Calculated properties

## Ni₅Ag₃In₄ in P3m1, trigonal, uniaxial strain ∥ [11-20]: +4.5%, transverse dimensions constant
DFT-r2SCAN results
mean distance to the nearest neighbour: 2.639 Å
shortest distance from Ag to its first shell of neighbours: 2.634 Å
longest distance from Ag to its first shell of neighbours: 3.349 Å

## Ta₂Ru₂Al in P4/mbm, tetragonal
DFT-PBEsol results
calculated band gap: 0.0 eV

## MgBe₃Se₄ in P-43m, cubic, biaxial ε∥ = +1.5%, (001) plane
DFT-HSE06 results
mean electron effective mass: 0.41 electron masses

## YCo5 in P6/mmm, +1% uniaxial strain along [11-20]
AM05 results
net magnetic moment: 1.1 μB per atom
experiment: unstrained YCo5 (P6/mmm): saturation moment per atom 1.383 μB (low-temperature magnetization)

## VMn₂Si in P4/mmm, tetragonal, biaxial ε∥ = -1.5%, (001) plane
DFT (LDA) results
net magnetic moment: 0.0 μB per atom

## MoRu₆ in C2/m, monoclinic, biaxial ε∥ = -1.6%, (001) plane
DFT-PBEsol results
density of states within about 0.2 eV of the Fermi level: 1.022 states/eV per atom
energy relative to the unstrained cell: 13.22 meV/atom
mean in-plane stress, positive in tension: -9.618 GPa

## HfPtO₄ in Cmmm, orthorhombic
DFT-PBEsol results
formation energy: -2.1 eV per atom

## Cs₂PbHgCl₆ in P4/mmm, tetragonal, P4/mmm ordering, 33% unlike pairs
DFT-HSE06 results
density: 4.334 g/cm³
mean distance to the nearest neighbour: 2.909 Å

## aluminium niobate in P2₁2₁2, orthorhombic, biaxial ε∥ = -0.5%, (100) plane
DFT-HSE06 results
calculated band gap: 3.8 eV

## Sc₂CrNi₉ in P4/mmm, tetragonal, same cell size and shape as Sc₂CrPt₉
vdW-DF2 results
density of states within about 0.4 eV of the Fermi level: 1.438 states/eV per atom
spin polarisation near the Fermi level: 34.95 %
largest spin moment on one atom: 2.746 μB

## Sc₂Ni₉Ga in P4/mmm, tetragonal, biaxial ε∥ = -1.2%, (001) plane
DFT-PBEsol results
volume: 12 Å³ per atom

## MgPd₅AlGa in I4mm, tetragonal
DFT-r2SCAN results
volume: 15 Å³ per atom

## C₅H₁₄ClN₃ in P2₁/c, monoclinic, at a pressure of 8 GPa
r²SCAN+D3(BJ) results
remark: doubtful: the cell isn't fully relaxed
volume: 7 Å³ per atom
experiment: C5H14ClN3 (P21/c) at ambient pressure: volume 8.96 Å³/atom (143 K, diffraction)

## K₂FeRuO₆ in R3m, rhombohedral, -0.5% [0001] uniaxial strain
DFT-r2SCAN results
volume: 14 Å³ per atom

## silver aluminum disulfide in Amm2, orthorhombic
DFT-r2SCAN results
density: 3.908 g/cm³
mean distance to the nearest neighbour: 2.302 Å
lattice constant a: 8.037 Å
lattice constant b: 7.651 Å
lattice constant c: 11.00 Å
mean distance from the Al site to its 4 nearest neighbours: 2.315 Å
experiment: AgAlS2 (chalcopyrite, I-42d): density 3.94 g/cm³

## LaAuAl in P-6m2, hexagonal
DFT-r2SCAN results
density of states within about 0.2 eV of the Fermi level: 0.796 states/eV per atom
mean Fermi velocity: 3.552 10⁵ m/s

## Hf3TiO2 in C2/m, on the lattice of Hf3ZrO2
DFT-PBEsol results
density of states within about 0.4 eV of the Fermi level: 0.454 states/eV per atom

## ScRhCoSi₂ in C2, monoclinic, -0.5% [100] uniaxial strain
DFT-r2SCAN results
lattice constant a: 5.453 Å
lattice constant b: 16.40 Å
lattice constant c: 5.551 Å
density: 6.060 g/cm³
mean distance to the nearest neighbour: 2.391 Å
shortest distance from Si to its first shell of neighbours: 2.219 Å

## ZnFe₃S₄ in P-43m, cubic
DFT (LDA) results
remark: not the ground state; doubtful
volume: 14 Å³ per atom

## C₁₀H₁₄O₄Pt in P-1, triclinic, at a pressure of 2 GPa
r²SCAN+D3(BJ)-ATM+SOC results
remark: doubtful
hole mass (harmonic mean over directions): 1.900 m_e

## Mg₃CdZn₂S₆ in Cm, monoclinic
DFT-PBEsol results
mean electron effective mass: 0.21 electron masses

## Hf₂Cu₂GaSiAs₂ in P-4m2, tetragonal
PET-OMat-S (machine-learned potential) results
elastic constant C44: 65.47 GPa
Poisson's ratio (Hill average): 0.286
longitudinal speed of sound in a polycrystal: 4.616 km/s
transverse speed of sound in a polycrystal: 2.528 km/s
elastic Debye temperature: 331.1 K

## SrAg₆Si₂ in P4/mmm, tetragonal
DFT-HSE06 results
calculated band gap: 0.0 eV

## Al₅Ga₃N₈ in C222, orthorhombic, +1.5% [100] uniaxial strain
PET-MAD-S 1.6 (machine-learned potential) results
volume: 9 Å³ per atom